First-principles data

Within PBEsol, Ta3NbO10 (P1) (+3% uniaxial strain along [100]) is found to have an energy relative to the unstrained cell of 5.059 meV/atom and a uniaxial stress, positive in tension of 4.741 GPa.

Within r²SCAN, Sn2Pt5 (P4/mmm, No. 123) (under uniaxial strain of -1% in the [110] direction) is found to have a volume of 17.5 Å³/atom.

Sc6PAs5 (C2/m, No. 12) was studied in r²SCAN, where its lattice constant a equals 6.682 Å, its lattice constant b equals 11.58 Å, its lattice constant c equals 6.680 Å, its density equals 4.604 g/cm³, its mean distance to the nearest neighbour equals 2.707 Å and its β of the conventional cell equals 109.5 °.

carbon ditelluride (Pbcn, No. 60) was studied in GW (G₀W₀@PBEsol), where its theoretical smallest direct gap equals 1.734 eV.

Within HSE06, CoGaAl2 (Cmcm) is found to have a volume of 13.9 Å³/atom.

CdAg4Sc5 (P4/mmm, No. 123) was studied in r²SCAN, where its density of states within about 0.2 eV of the Fermi level equals 0.753 states/eV per atom.

CrCuBaAs2 (I-4m2, No. 119) (ferromagnetic alignment) was studied in PBEsol, where its volume equals 20.8 Å³/atom.

Within AM05, La4Zn2Mg (R-3m) is found to have a density of states within about 0.2 eV of the Fermi level of 1.238 states/eV per atom.

Within r²SCAN, Bi2SnHf6 (P-62m, No. 189) (under uniaxial strain of +3% in the [0001] direction) is found to have a theoretical band gap of 0.00 eV.

C24H15BiF6O8S8 (P-1, No. 2) was studied in r2SCAN+D3(BJ), where its lowest optical phonon at the zone centre (negative if imaginary) equals -1015 cm⁻¹.

Fe2La2O3S2 (I4/mmm, No. 139) was studied in PET-OMat-S (machine-learned potential), where its volume equals 16.9 Å³/atom.

PtRu4Nb3 (I4/mmm, No. 139) was studied in PBEsol, where its density of states within about 0.2 eV of the Fermi level equals 0.704 states/eV per atom, its shear modulus (Hill average) equals 88.69 GPa, its Young's modulus (Hill average) equals 239.0 GPa, its elastic constant C11 equals 429.3 GPa, its elastic constant C12 equals 141.3 GPa and its elastic constant C13 equals 221.9 GPa.

ZnSnMgSe3 (P3m1, No. 156) was studied in MS2, where its density of states within about 0.2 eV of the Fermi level equals 0.039 states/eV per atom.

ordered LaP0.5As0.5 (Fd-3m, No. 227) was studied in PET-OMat-S (machine-learned potential), where its formation energy equals -1.57 eV/atom.

Within MS0, AlCo2Zr (Pm-3m, No. 221) (remark: doubtful: it includes the strain energy of another functional's geometry) is found to have an energy relative to the Fm-3m order of 107.7 meV/atom.

Ta5WCr4 (P4/mmm) (at 3 GPa) was studied in optPBE-vdW, where its density of states within about 0.2 eV of the Fermi level equals 0.937 states/eV per atom.

Within r²SCAN, NiMn4Ta5 (P4/mmm, No. 123) (external pressure of 16 GPa) is found to have a density of states within about 0.2 eV of the Fermi level of 0.535 states/eV per atom.

Ag2KCs3Sb2 (Pm, No. 6) was studied in rMGGAC, where its theoretical band gap equals 1.58 eV.

BiCu2LaO2Te2 (Cmm2, No. 35) was studied in HSE06, where its theoretical smallest direct gap equals 1.238 eV and its median energy of the optical transitions equals 4.298 eV.

Within r²SCAN, Sn2Te3 (R-3m, No. 166) (constrained to the Pt2Te3 lattice) (remark: doubtful) is found to have a density of states within about 0.2 eV of the Fermi level of 0.322 states/eV per atom.

Within HSE06, LaSeBr (Pnma, No. 62) (constrained to the LaSeCl lattice) is found to have a mean distance to the nearest neighbour of 2.945 Å and a mean distance from the Br site to its 12 nearest neighbours of 3.305 Å.

Within LDA, silicon (C2/m, No. 12) is found to have a volume of 20.3 Å³/atom. As measured, Si (Fd-3m) has a volume of 20.02 Å³/atom (diffraction).

Within MS2, tungsten phosphide (P63/mmc, No. 194) is found to have a theoretical band gap of 0.00 eV. When WP (Pnma) is measured, the band gap is 0 eV (a metal, no gap).

Within r²SCAN, rock-salt barium monoxide is found to have a lattice constant a of 5.542 Å, a density of 5.982 g/cm³ and a mean distance to the nearest neighbour of 2.771 Å. Experiment gives it a = 5.539 Å (NaCl type, 298 K) and a density of 5.992 g/cm³ (rock salt, 298 K, X-ray density).

Zn2HgCdS4 (Pm, No. 6) was studied in PBEsol, where its lowest optical phonon at the zone centre (negative if imaginary) equals 32.54 cm⁻¹.

Within LDA, wurtzite AlP (P63mc) (-2.25% biaxial strain in the (0001) plane, other dimensions held) (remark: without LO-TO splitting) is found to have a highest zone-center phonon frequency of 463 cm-1.

Within HSE06, HgPbCdMgSe4 (I-4, No. 82) (external pressure of 4.5 GPa) is found to have a theoretical smallest direct gap of 2.420 eV.

Mg3Hg2S4Se (I-4m2, No. 119) was studied in HSE03, where its theoretical band gap equals 2.17 eV.

Within r2SCAN+D3(BJ), HfTe2 (P63mc) (+0.8% biaxial strain in the (0001) plane) is found to have a strain normal to the (0001) plane of -0.429 %.

Ge5Se4Te (I4/mmm) was studied in PET-OMat-S (machine-learned potential) (remark: without LO-TO splitting), where its highest zone-center phonon frequency equals 163 cm-1.

Al5NiWTi (P2, No. 3) was studied in HSE03, where its theoretical band gap equals 0.00 eV.

MgMnRh2 (Fm-3m) (on the lattice of MgTaRh2) was studied in r2SCAN+SOC, where its net magnetic moment equals 1.08 μB/atom.